Computed values

Within r2SCAN, AlAu (P2<sub>1</sub>2<sub>1</sub>2<sub>1</sub>, orthorhombic) is found to have a mean atomic volume of 17.3 Å^3/atom.
Within HSE06, In<sub>3</sub>LuO<sub>6</sub> (Ia-3, cubic) is found to have a mean atomic volume of 13.3 Å^3/atom.
SrCu15ZnGa15Te32 (P1) was studied in HSEsol, where its mean atomic volume equals 27.1 Å^3/atom.
Ir<sub>7</sub>Ta (P4/mmm, tetragonal) was studied in r2SCAN, where its mean atomic volume equals 14.5 Å^3/atom.
Al<sub>2</sub>Th (I4<sub>1</sub>/amd, tetragonal) was studied in r2SCAN, where its mean atomic volume equals 23.6 Å^3/atom. In experiments on Al2Th (P6/mmm), the volume is 23.13 Å³/atom (diffraction).
Within r2SCAN+U, WO<sub>3</sub> (P6mm, hexagonal) is found to have a mean atomic volume of 15.2 Å^3/atom. In the lab, WO3 (P21/c) shows a volume of 13.22 Å³/atom (diffraction).
RbNaLiCuTe2 (P4mm) was studied in HSE06+D3, where its mean atomic volume equals 24.9 Å^3/atom.
Within r2SCAN, Ni<sub>9</sub>Mg<sub>2</sub>La (R-3m, rhombohedral) is found to have a mean atomic volume of 13.4 Å^3/atom.
Bi<sub>2</sub>O<sub>8</sub>Se<sub>2</sub> (C2/c, monoclinic) was studied in HSE06+D3, where its mean atomic volume equals 14.7 Å^3/atom.
Within HSE06, ordered CuGaW<sub>1.5</sub>Mo<sub>0.5</sub>O<sub>8</sub> (P1, triclinic) is found to have a mean atomic volume of 11.0 Å^3/atom.
Within r2SCAN+rVV10, TlNaCs<sub>2</sub>F<sub>6</sub> (Fm-3m, cubic) is found to have a mean atomic volume of 17.7 Å^3/atom.
Ir<sub>3</sub>Sc<sub>5</sub> (P6<sub>3</sub>/mcm, hexagonal) was studied in r2SCAN, where its mean atomic volume equals 19.1 Å^3/atom.
Within r2SCAN, Al<sub>2</sub>Sr<sub>3</sub>Si<sub>3</sub>O<sub>12</sub> (Ia-3d, cubic) is found to have a mean atomic volume of 11.2 Å^3/atom. As measured, it has a volume of 10.96 Å³/atom (diffraction).
In<sub>4</sub>LaBa<sub>4</sub>KO<sub>12</sub> (Cmmm, orthorhombic) was studied in HSE06, where its mean atomic volume equals 16.6 Å^3/atom.
Within r2SCAN, Zn<sub>2</sub>LiBO<sub>4</sub> (Pmn2<sub>1</sub>, orthorhombic) is found to have a mean atomic volume of 9.5 Å^3/atom.
Within r2SCAN, Nb<sub>9</sub>Ir<sub>2</sub>N<sub>8</sub> (R3m, rhombohedral) is found to have a mean atomic volume of 11.6 Å^3/atom.
CuTa<sub>16</sub>Ge<sub>4</sub>C<sub>8</sub>Se<sub>8</sub> (R3m, rhombohedral) was studied in r2SCAN, where its mean atomic volume equals 16.0 Å^3/atom.
Within r2SCAN, ordered ZrGe<sub>0.5</sub>Si<sub>0.5</sub>Te (P-4m2, tetragonal) is found to have a mean atomic volume of 23.5 Å^3/atom.
Within r2SCAN, Pr<sub>3</sub>SbSe<sub>3</sub> (R3c, rhombohedral) is found to have a mean atomic volume of 27.6 Å^3/atom.
Within HSE06, GaZn<sub>3</sub>LiO<sub>5</sub> (Pna2<sub>1</sub>, orthorhombic) is found to have a mean atomic volume of 11.5 Å^3/atom.
Within HSE06, Ga<sub>2</sub>Ho (Imma, orthorhombic) is found to have a mean atomic volume of 19.9 Å^3/atom. Measurements on Ga2Ho (P6/mmm) find a volume of 20.51 Å³/atom (diffraction).
TaHfB<sub>3</sub> (Cmcm, orthorhombic) was studied in r2SCAN, where its mean atomic volume equals 10.4 Å^3/atom.
Within r2SCAN, TiCaO<sub>3</sub> (R-3, rhombohedral) is found to have a mean atomic volume of 12.1 Å^3/atom. Experiment gives TiCaO3 (Pnma) a volume of 11.17 Å³/atom (diffraction).
In6RuSi2O8 (Fm-3m) was studied in r2SCAN, where its mean atomic volume equals 14.8 Å^3/atom.
Within PBEsol, TlCO3 (Cmcm, orthorhombic) is found to have a mean atomic volume of 14.3 Å^3/atom.
Within r2SCAN, Ti<sub>3</sub>Si<sub>2</sub> (P6<sub>3</sub>/mmc, hexagonal) is found to have a mean atomic volume of 15.2 Å^3/atom.
Within r2SCAN, PtPd<sub>2</sub>NaGeSi (Imm2, orthorhombic) is found to have a mean atomic volume of 17.0 Å^3/atom.
CoPdSn2Te2 (P21/c) was studied in r2SCAN, where its mean atomic volume equals 22.1 Å^3/atom.
Within HSE06, Ba2MgH2S2 (I4/mmm) is found to have a mean atomic volume of 21.6 Å^3/atom.
Bi2Se3 (C2/c) was studied in rev-vdW-DF2, where its mean atomic volume equals 30.3 Å^3/atom. Experimentally, Bi2Se3 (R-3m) has a volume of 28.38 Å³/atom (diffraction).
Within r2SCAN, KTe2 (I4/mcm) is found to have a mean atomic volume of 37.2 Å^3/atom.
SnRb<sub>2</sub>S<sub>3</sub> (Cmc2<sub>1</sub>, orthorhombic) was studied in r2SCAN+rVV10, where its mean atomic volume equals 30.7 Å^3/atom.